DFT results

B₄Fe₂Mo [Immm], +0.75% [001] uniaxial strain; DFT (PBEsol); cell parameter a: 2.960 angstrom; b-axis length: 3.053 angstrom; cell parameter along the c axis: 12.60 angstrom; crystallographic density Dx: 7.318 g cm⁻³; average nearest-neighbour interatomic distance: 1.938 angstrom; d_min(Mo–first shell): 2.321 angstrom; vs experiment: B4Fe2Mo (Immm): a = 2.984, b = 3.128, c = 12.7 Å (diffraction, on the paper's own axes)
CdI₃K [Pm-3m]; DFT (r2SCAN); cell parameter a: 5.941 angstrom; crystallographic density Dx: 4.214 g cm⁻³; average nearest-neighbour interatomic distance: 3.217 angstrom; d_min(Cd–first shell): 2.971 angstrom; longest center-to-vertex distance in the Cd coordination polyhedron: 2.971 angstrom
monoclinic Gd2O3 [C2/m]; DFT (PBEsol); cell parameter a: 14.00 angstrom; b-axis length: 3.543 angstrom; cell parameter along the c axis: 8.694 angstrom; crystallographic density Dx: 8.505 g cm⁻³; average nearest-neighbour interatomic distance: 2.260 angstrom; interaxial angle β in the conventional cell: 100.0 degrees; vs experiment: a = 14.07, b = 3.57, c = 8.75 Å (monoclinic, powder XRD, on the paper's own axes), density 8.298 g/cm³ (monoclinic)
HLiNb₂O₆ [R3]; DFT (PBE); cell parameter a: 4.900 angstrom; cell parameter along the c axis: 14.40 angstrom; crystallographic density Dx: 4.822 g cm⁻³; average nearest-neighbour interatomic distance: 1.748 angstrom
Ge₂MgSc [Amm2], +1.6% isotropic strain within the (001) plane; DFT (PBEsol); cell parameter a: 3.806 angstrom; b-axis length: 4.105 angstrom; cell parameter along the c axis: 9.904 angstrom; crystallographic density Dx: 4.603 g cm⁻³; average nearest-neighbour interatomic distance: 2.669 angstrom; d_min(Sc–first shell): 2.762 angstrom
CoGa₈Y₂ [P4/mmm], +0.8% isotropic strain within the (110) plane; DFT-LDA; cell parameter a: 4.131 angstrom; cell parameter along the c axis: 10.95 angstrom; crystallographic density Dx: 7.065 g cm⁻³; average nearest-neighbour interatomic distance: 2.684 angstrom; d_min(Co–first shell): 2.423 angstrom; longest center-to-vertex distance in the Co coordination polyhedron: 2.423 angstrom; vs experiment: unstrained CoGa8Y2 (Ho2CoGa8 type, P4/mmm): a = 4.226, c = 11.04 Å
Mn₇O₁₂Sb [Cm]; PBE+U; cell parameter a: 10.75 angstrom; b-axis length: 7.541 angstrom; cell parameter along the c axis: 7.596 angstrom; interaxial angle β in the conventional cell: 134.5 degrees
Al₁₀Ga₂Gd₃ [Imm2]; PBE+U; cell parameter a: 4.170 angstrom; b-axis length: 12.89 angstrom; cell parameter along the c axis: 11.32 angstrom
Mg₆O₇Zn [R-3m], -1.6% [0001] uniaxial strain; DFT (PBE); cell parameter a: 3.022 angstrom; cell parameter along the c axis: 50.80 angstrom; crystallographic density Dx: 4.007 g cm⁻³; average nearest-neighbour interatomic distance: 2.118 angstrom; d_min(Mg–first shell): 2.104 angstrom; longest center-to-vertex distance in the Mg coordination polyhedron: 2.122 angstrom
AuLiSn₂ [P-3m1], -0.5% [0001] uniaxial strain; DFT (r2SCAN); cell parameter a: 4.386 angstrom; cell parameter along the c axis: 5.416 angstrom; crystallographic density Dx: 8.122 g cm⁻³; average nearest-neighbour interatomic distance: 2.750 angstrom; d_min(Li–first shell): 2.708 angstrom; longest center-to-vertex distance in the Li coordination polyhedron: 2.959 angstrom
CuFeOTe [P4/nmm], +1.2% isotropic strain within the (001) plane; rev-vdW-DF2; cell parameter a: 3.925 angstrom; cell parameter along the c axis: 9.487 angstrom; crystallographic density Dx: 5.974 g cm⁻³; average nearest-neighbour interatomic distance: 2.298 angstrom; d_min(Cu–first shell): 2.622 angstrom; longest center-to-vertex distance in the Cu coordination polyhedron: 2.776 angstrom
SSeTeZn₃ [P3m1], -3% isotropic strain within the (11-20) plane; DFT (PBE); cell parameter a: 4.024 angstrom; cell parameter along the c axis: 19.49 angstrom; crystallographic density Dx: 5.141 g cm⁻³; average nearest-neighbour interatomic distance: 2.430 angstrom; d_min(Se–first shell): 2.432 angstrom; longest center-to-vertex distance in the Se coordination polyhedron: 2.487 angstrom
Ba₂MnMoO₆ [I4/mmm]; DFT (PBE) (remark: not the ground state); cell parameter a: 5.795 angstrom; cell parameter along the c axis: 8.225 angstrom; crystallographic density Dx: 6.271 g cm⁻³; average nearest-neighbour interatomic distance: 2.159 angstrom
germanium [Cmcm]; DFT (PBEsol); cell parameter a: 4.011 angstrom; b-axis length: 11.15 angstrom; cell parameter along the c axis: 13.20 angstrom; crystallographic density Dx: 4.899 g cm⁻³; average nearest-neighbour interatomic distance: 2.443 angstrom; shortest Ge nearest-neighbor distance: 2.440 angstrom; vs experiment: Ge (diamond, Fd-3m): density 5.32 g/cm³ (298 K)
MoReS₄, nanosheet; DFT (PBEsol); cell parameter a: 3.083 angstrom; b-axis length: 5.455 angstrom; average nearest-neighbour interatomic distance: 2.378 angstrom; separation of the outermost nuclei along the surface normal: 3.296 angstrom; d_min(Mo–first shell): 2.391 angstrom; longest center-to-vertex distance in the Mo coordination polyhedron: 2.440 angstrom
GST [Cm], +1% isotropic strain within the (001) plane; DFT (PBE); cell parameter a: 13.81 angstrom; b-axis length: 6.179 angstrom; cell parameter along the c axis: 9.699 angstrom; crystallographic density Dx: 5.791 g cm⁻³; average nearest-neighbour interatomic distance: 2.850 angstrom; d_min(Sb–first shell): 2.890 angstrom; vs experiment: unstrained Ge2Sb2Te5 (trigonal, P-3m1): density 6.35 g/cm³ (single crystal, X-ray density)
Li8VO6 [R-3], at 9 GPa; DFT (PBEsol); cell parameter a: 5.198 angstrom; cell parameter along the c axis: 14.42 angstrom; crystallographic density Dx: 2.989 g cm⁻³; average nearest-neighbour interatomic distance: 1.866 angstrom; average V-site bond length (6 nearest neighbors): 1.949 angstrom
GeN₄Si₂ [Pm], -2.4% isotropic strain within the (100) plane; DFT-LDA; cell parameter a: 7.763 angstrom; b-axis length: 2.881 angstrom; cell parameter along the c axis: 7.542 angstrom; crystallographic density Dx: 4.146 g cm⁻³; average nearest-neighbour interatomic distance: 1.726 angstrom; d_min(Si–first shell): 1.704 angstrom
Ag₂AlNi [Pmm2], at p = 12 GPa; DFT (PBEsol); cell parameter a: 2.761 angstrom; b-axis length: 4.225 angstrom; cell parameter along the c axis: 4.627 angstrom; crystallographic density Dx: 9.274 g cm⁻³; average nearest-neighbour interatomic distance: 2.595 angstrom; average Al-site bond length (12 nearest neighbors): 2.666 angstrom
YCuTe2 [P3m1]; DFT (PBEsol); cell parameter a: 4.293 angstrom; cell parameter along the c axis: 6.780 angstrom; crystallographic density Dx: 6.256 g cm⁻³; average nearest-neighbour interatomic distance: 2.675 angstrom; d_min(Cu–first shell): 2.554 angstrom; longest center-to-vertex distance in the Cu coordination polyhedron: 2.589 angstrom
ordered In₀.₅Ga₀.₅Sb [P6₃mc], at p = 2 GPa; DFT (PBEsol); cell parameter a: 4.196 angstrom; cell parameter along the c axis: 14.48 angstrom; crystallographic density Dx: 6.439 g cm⁻³; average nearest-neighbour interatomic distance: 2.679 angstrom; d_avg (Sb site to first-shell neighbours): 2.733 angstrom
ordered AlTe₀.₂₅Se₀.₅S₀.₂₅ [P3m1]; PBE+D3(BJ); cell parameter a: 3.771 angstrom; cell parameter along the c axis: 16.28 angstrom; crystallographic density Dx: 3.523 g cm⁻³; average nearest-neighbour interatomic distance: 2.473 angstrom; d_min(Se–first shell): 2.464 angstrom; longest center-to-vertex distance in the Se coordination polyhedron: 2.466 angstrom
C₂Si₃ [Cm], -3.6% [100] uniaxial strain; DFT (PBEsol); cell parameter a: 16.48 angstrom; b-axis length: 3.149 angstrom; cell parameter along the c axis: 4.666 angstrom; crystallographic density Dx: 3.070 g cm⁻³; average nearest-neighbour interatomic distance: 1.819 angstrom; d_min(C–first shell): 1.557 angstrom
MoSSe₃Ta [P3m1]; rev-vdW-DF2; cell parameter a: 3.343 angstrom; cell parameter along the c axis: 12.77 angstrom; crystallographic density Dx: 7.333 g cm⁻³; average nearest-neighbour interatomic distance: 2.532 angstrom